PBEsol run on La4TeSe2S5 [P1] finished: volume = 24.1 Å³ per atom
PET-OMat-S (machine-learned potential) run on PtNi₂Ge₄ [R-3m, no. 166] finished: volume = 15.7 Å³ per atom
PBEsol run on ordered LaPtSb₀.₅P₀.₅ [P3m1, no. 156] finished: volume = 22.7 Å³ per atom
r2SCAN run on Mg₄ZnNi₃O₈ [P-6m2, no. 187] finished: volume = 11.0 Å³ per atom
LDA run on Al2O3 [C2/c] finished: volume = 11.3 Å³ per atom; vs observed: Al2O3 (R-3c): volume = 8.47 Å³/atom (diffraction)
PET-MAD-S 1.6 (machine-learned potential) run on RhCu₈ [I4/mmm, no. 139] finished: volume = 11.8 Å³ per atom
PBEsol run on DyAgSi [P-62m] finished: volume = 19.4 Å³ per atom
r2SCAN run on SrMg₂SnSi [I4mm, no. 107] finished: volume = 25.3 Å³ per atom
EAM (force field) run on Co4PdPt5Ni2 [P1] finished: volume = 12.9 Å³ per atom
PBEsol run on Fe₅S₄ [I4/m, no. 87] finished: volume = 12.1 Å³ per atom
PBEsol run on HfCoGe [Pnma, no. 62] finished: volume = 14.7 Å³ per atom
LDA run on Cs₂RuCl₄Br₂ [I4/mmm, no. 139] finished: volume = 27.3 Å³ per atom
r²SCAN+D3(BJ) run on HfTiVS₄Te₂ [Cm, no. 8] finished: volume = 22.9 Å³ per atom
r2SCAN run on Ta₂Mo₅ [I4/mmm, no. 139] finished: volume = 16.3 Å³ per atom
r2SCAN run on wurtzite-stannite Cu₂HgGeS₄ finished: volume = 19.9 Å³ per atom; vs observed: Cu2HgGeS4 (I-42m): volume = 19.84 Å³/atom (diffraction)
r²SCAN+rVV10 run on Sc₃PdGe₃ [C2/m, no. 12] finished: volume = 18.3 Å³ per atom